When Ag1 Cl1 F5 Sn1 Tl1 (P1, No. 1) is calculated with DFT (PBEsol), the V/N is 21 Å3/atom. We ran PET-OMAD-S (machine-learned potential) on SnSi3 (P3m1) (+0.75% biaxial strain in the (0001) plane) and found that its V/N is 24 Å3/atom. When Mo3 Nb2 (R-3m, No. 166) (2 GPa) is calculated with HSE06 hybrid DFT, the V/N is 16 Å3/atom. We ran HSE06 hybrid DFT on ordered BeSiP1.5Sb0.5 (C2, No. 5) and found that its V/N is 18 Å3/atom. We ran WC on Ag2 Cl6 In1 Na1 (R3, No. 146) (-3% (0001) biaxial strain) and found that its V/N is 23 Å3/atom. We ran r2SCAN+D3(BJ) on Ga1 Te1 (R-3m, No. 166) and found that its V/N is 30 Å3/atom. Experiment gives Ga1 Te1 (C2/m) a volume of 29.94 Å³/atom (diffraction). We ran DFT (PBEsol) on NaFeS3 (R-3) and found that its V/N is 19 Å3/atom. We ran optB88-vdW on B1 In2 La1 Ru2 (P4/mmm, No. 123) and found that its V/N is 19 Å3/atom. We ran HSE06 hybrid DFT on Cr1 Si8 W3 (C222, No. 21) and found that its V/N is 13 Å3/atom. We ran r2SCAN+SOC on Cs1 In1 S2 (C2/c, No. 15) and found that its V/N is 35 Å3/atom. When Pd1 Sn2 (Fm-3m, No. 225) is calculated with HSE06 hybrid DFT, the V/N is 23 Å3/atom. Measurements on Pd1 Sn2 (I41/acd) find a volume of 21.37 Å³/atom (diffraction). When Al3 Sb1 Te2 (C2/m, No. 12) is calculated with BEEF-vdW, the V/N is 25 Å3/atom.